{"formula": "rock-salt YBi(001) surface", "case": "film 12.5 angstroms in thickness", "xc": "WC", "remark": "doubtful: it includes the strain energy of another functional's geometry", "E_surf [J m⁻²]": 0.59}
{"formula": "Sc4AlN5", "sg": "C2/m", "case": "(100) surface, 18.0 Å film", "xc": "PET-OMAD-S (machine-learned potential)", "E_surf [J m⁻²]": 3.42}
{"formula": "ZrTe2", "sg": "P-3m1", "case": "(0001) biaxial strain, ε∥ = -0.75%", "xc": "DFT (LDA)", "mean density of states in a window of roughly ±0.4 eV centred on EF [states/eV per atom]": 0.350}
{"formula": "Cu3AgI4", "sg": "P-43m", "xc": "GFN1-xTB (tight binding)", "GH [GPa]": 14.60, "Hill-averaged Young's modulus [GPa]": 39.94, "highest phonon frequency at q = 0 for the cell used in the calculation [cm⁻¹]": 179.5, "ΔH_mix relative to CuI (F-43m) and AgI (F-43m) [meV/atom]": -3.995}
{"formula": "ZnTe", "sg": "F-43m", "xc": "MACE-MPA-0 (machine-learned potential)", "longitudinal acoustic velocity (polycrystalline average) [km s⁻¹]": 3.702, "S-wave velocity of the polycrystalline material [km s⁻¹]": 1.955, "Debye temperature (elastic) [K]": 209.7, "measured": "longitudinal speed of sound = 3.8 km/s (298 K), Debye temperature = 223 K (zincblende, from elastic constants, low-temperature limit)"}
{"formula": "NbSe2", "case": "neutral Se_Nb in a sheet, calculated in a cell of 36 atoms", "xc": "GFN1-xTB (tight binding)", "mean density of states in a window of roughly ±0.4 eV centred on EF [states/eV per atom]": 0.956}
{"formula": "MnP2GeSe6", "sg": "C2", "xc": "rev-vdW-DF2", "mean atomic volume [Å^3/atom]": 24.4}
{"formula": "Pt2GeSi", "sg": "Pmma", "case": "neutral Ge_Pt (next to 2 Ge and 4 Si), 32-atom supercell, referenced to the pure elements", "xc": "DFT-r2SCAN", "remark": "doubtful: it includes the strain energy of another functional's geometry", "E_f [eV]": 4.15}
{"formula": "delta′-LiAl3", "sg": "Pm-3m", "xc": "PBE+D2", "mean density of states in a window of roughly ±0.2 eV centred on EF [states/eV per atom]": 0.311, "mean Fermi velocity ⟨vF⟩ [10⁵ m/s]": 12.02}
{"formula": "Ta2WNb2MoC3N3", "sg": "Cm", "xc": "WC", "remark": "doubtful: it includes the strain energy of another functional's geometry", "formation energy from the elements [eV atom⁻¹]": -0.75}
{"formula": "Ge5Si", "sg": "Cm", "case": "B_Ge (next to 2 Ge and 2 Si), biaxial ε∥ = +1% on (001), doping level 1/25", "xc": "DFT-PBEsol", "remark": "doubtful", "substitution energy [eV]": 0.82}
{"formula": "Zn2SSe", "sg": "P3m1", "case": "neutral Zn vacancy (site 6 of 6), 36-atom cell", "xc": "r2SCAN0", "remark": "doubtful: the moment doesn't fit the electron count, so bands are partly filled on this k-mesh", "calculated largest eigenvalue gap in the neighborhood of the Fermi level [eV]": 2.196, "calculated energy separation between the highest filled and lowest empty states [eV]": 0.000, "cell spin magnetic moment [μB]": 0.999, "maximum local spin moment [μB]": 0.156}
{"formula": "In2AlAs2Sb(11-20) surface", "sg": "P3m1", "case": "film 8.6 angstroms in thickness", "xc": "PET-OMAD-S (machine-learned potential)", "E_surf [J m⁻²]": 0.46}
{"formula": "Y3Sc3FeSbP", "sg": "Pm", "xc": "LAK", "mean density of states in a window of roughly ±0.4 eV centred on EF [states/eV per atom]": 0.868, "ΔH_mix relative to Y3Sc3FeSb2 (Amm2) and Y3Sc3FeP2 (Amm2) [meV/atom]": 8.655}
{"formula": "CsI3(001) surface", "sg": "Pnma", "case": "film 5.2 angstroms in thickness", "xc": "DFT-PBE", "VBM depth below vacuum [eV]": 6.09}
{"formula": "MgI2", "case": "neutral Mg vacancy in a sheet, 36-atom cell", "xc": "DFT-HSE06", "VBM depth below vacuum [eV]": 6.79}
{"formula": "WMoSTe3", "sg": "Pmc21", "xc": "rev-vdW-DF2", "mean atomic volume [Å^3/atom]": 23.8}
{"formula": "Ge7Si", "sg": "C2/m", "xc": "MACE-MPA-0 (machine-learned potential)", "formation energy from the elements [eV atom⁻¹]": 0.00}
{"formula": "R8 Ge", "sg": "R-3", "case": "neutral C interstitial, 32-atom cell, from the pure elements", "xc": "DFT-PBE", "E_f [eV]": 2.64}
{"formula": "GeSi2(11-20) surface", "sg": "P3m1", "case": "slab thickness 3.9 Å, H-passivated", "xc": "DFT-PBEsol", "VBM depth below vacuum [eV]": 5.00}
{"formula": "NaCl-type CsI(110) surface", "case": "film 13.5 angstroms in thickness", "xc": "DFT-PBEsol", "E_surf [J m⁻²]": 0.15}
{"formula": "IrNiGeSi", "sg": "Pmn21", "xc": "DFT-PBE", "a [Å]": 3.542, "b lattice parameter [Å]": 5.350, "lattice parameter c [Å]": 6.025, "mass per unit volume [g/cm3]": 10.23, "mean NN distance [Å]": 2.388, "closest atom–atom distance [Å]": 2.356}
{"formula": "NbAu", "sg": "Pm-3m", "xc": "DFT-r2SCAN", "mean density of states in a window of roughly ±0.4 eV centred on EF [states/eV per atom]": 1.214}
{"formula": "GaAl3O6", "sg": "R3", "case": "Sn substituting for Ga, 1 in 4", "xc": "DFT-PBE", "remark": "doubtful: it includes the strain energy of another functional's geometry", "substitution energy [eV]": 3.77}
{"formula": "4H-Si", "sg": "P63/mmc", "xc": "GFN1-xTB (tight binding)", "mean atomic volume [Å^3/atom]": 22.0, "measured": "Si (Fd-3m): volume = 20.02 Å³/atom (298 K, diffraction)"}
{"formula": "NaPtInPb", "sg": "F-43m", "case": "(110) surface, 9.7 Å film", "xc": "DFT-PBEsol", "work function [eV]": 3.09}
{"formula": "Ni2HgPb", "sg": "P-6m2", "xc": "DFT-PBE", "mass per unit volume [g/cm3]": 11.81, "mean NN distance [Å]": 2.677, "a [Å]": 5.326, "lattice parameter c [Å]": 9.015, "average bond length from Hg to its 9 closest atoms [Å]": 2.843}
{"formula": "Co5Ge2Si3(101) surface", "sg": "P4/mmm", "case": "film 10.8 angstroms in thickness", "xc": "DFT-r2SCAN", "remark": "doubtful", "work function [eV]": 4.93}
{"formula": "alpha-Fe(111) surface", "case": "film 7.2 angstroms in thickness", "xc": "DFT-PBEsol", "DOS spin polarization near EF [%]": 8.10, "maximum local spin moment [μB]": 2.717}
{"formula": "Cd2HgSTe2", "sg": "P3m1", "case": "Bi_Te (next to 1 Cd and 3 Hg), substituted fraction x = 1/8", "xc": "DFT-r2SCAN", "remark": "doubtful: the moment doesn't fit the electron count, so bands are partly filled on this k-mesh", "cell spin magnetic moment [μB]": 0.555, "maximum local spin moment [μB]": 0.126}
{"formula": "TiW4(0001) surface", "sg": "R-3m", "case": "film 9.2 angstroms in thickness", "xc": "DFT-PBE", "E_surf [J m⁻²]": 3.22}
{"formula": "Al7InGa2P10", "sg": "Pm", "xc": "DFT-PBE", "formation energy from the elements [eV atom⁻¹]": -0.55}